First-principles data

MgAs2O5 (space group Cmcm)
functional: MACE-MPA-0 (machine-learned potential)
cell volume per atom: 12 Å3/atom

Mn2CoPt (space group P4/mmm)
functional: SevenNet-l3i5 (machine-learned potential)
cell volume per atom: 14 Å3/atom

Si7C (space group P-43m)
functional: r2SCAN
cell volume per atom: 17 Å3/atom

Rh3Pb2Se2 (space group R-3m), at 2 GPa
functional: PBEsol
cell volume per atom: 19 Å3/atom

SrTiO3 (STO) (space group P6_3/mmc), biaxial ε∥ = +1.2%, (0001) plane
functional: PBE
cell volume per atom: 13 Å3/atom
expt.: unstrained SrTiO3 (Pm-3m): volume = 11.91 Å³/atom (diffraction)

intermetallic TiCoNi2Al2 (space group Amm2), at 8 gigapascals
functional: r2SCAN
cell volume per atom: 12 Å3/atom

GaInAsSb (space group P3m1)
functional: PET-OMAD-S (machine-learned potential)
cell volume per atom: 28 Å3/atom

calcium lanthanum scandium oxide CaLaScO4 (space group I4mm)
functional: SevenNet-l3i5+D3(BJ) (machine-learned potential)
cell volume per atom: 15 Å3/atom

CsErSe4 (space group P4/nbm), +1.6% uniaxial strain along [001]
functional: SevenNet-l3i5 (machine-learned potential)
remark: not the ground state
cell volume per atom: 30 Å3/atom

cobalt zirconium silicide Co2ZrSi2 (space group I4/mmm), -2.25% strain applied along the [110] axis
functional: PBEsol
cell volume per atom: 13 Å3/atom

Ge11Si (space group Cm), +1% biaxial strain in the (010) plane
functional: Tersoff (force field)
cell volume per atom: 23 Å3/atom

calcium zinc fluoride Ca3ZnF8 (space group Cmmm)
functional: AM05
cell volume per atom: 13 Å3/atom